According to GFN1-xTB (tight binding), ZrTi$_7$N$_4$ (Amm2) (uniaxial strain ∥ [100]: +0.8%) has a volume of 12.5 Å³ per atom.

According to rev-vdW-DF2, BaP$_2$O$_4$H$_4$ (Ccce) (uniaxial strain ∥ [001]: -0.5%) has a volume of 13.2 Å³ per atom. When unstrained BaP2O4H4 (Ccce) is measured, the volume is 13.64 Å³/atom (296 K, diffraction).

According to DFT (PBEsol), Cs$_2$AgSnBr$_5$Cl (I4mm) has a volume of 32.5 Å³ per atom.

According to r2SCAN+D3(BJ), C18H16Cl2N4O2S2 (P-1) has a volume of 10.5 Å³ per atom. In the lab, it shows a volume of 11.07 Å³/atom (300 K, diffraction).

At the PET-OMat-S (machine-learned potential) level, HfTaW$_2$C$_4$ (C2/m) ((001) in-plane biaxial strain of -0.8%) shows a volume of 11.0 Å³ per atom.

According to r2SCAN meta-GGA, NiCo2TiO6 (R3) has a volume of 9.4 Å³ per atom.

At the OFR2 level, B2 IrAl (Pm$\bar{3}$m) (uniaxial strain ∥ [001]: +1.5%) shows a volume of 13.4 Å³ per atom.

At the HSE06 hybrid DFT level, Gd3Si2 (P4/mbm) shows a volume of 24.5 Å³ per atom.

According to DFT-LDA, W$_2$RuPt$_9$ (P4/mmm) has a volume of 14.7 Å³ per atom.

At the DFT-LDA level, Pb$_2$IrO$_4$ (I4/mmm) shows a volume of 13.8 Å³ per atom.

According to rev-vdW-DF2, PbSnSe$_2$ (Amm2) (uniaxial strain ∥ [010]: +1%) has a volume of 27.9 Å³ per atom.

According to DFT (PBEsol), Ti$_2$CuAl$_2$ (I4mm) has a volume of 14.7 Å³ per atom.

According to DFT (PBEsol), Mn3AuN (P-4m2) has a volume of 11.7 Å³ per atom.

According to MACE-MPA-0 (machine-learned potential), TaP (I4$_1$md) ((100) in-plane biaxial strain of +3%) has a volume of 16.1 Å³ per atom.

At the r2SCAN meta-GGA level, Tl$_3$AsTe$_3$ (R3m) shows a volume of 34.8 Å³ per atom.

At the AM05 level, Ta$_3$MoN$_2$ (P3m1) shows a volume of 12.9 Å³ per atom.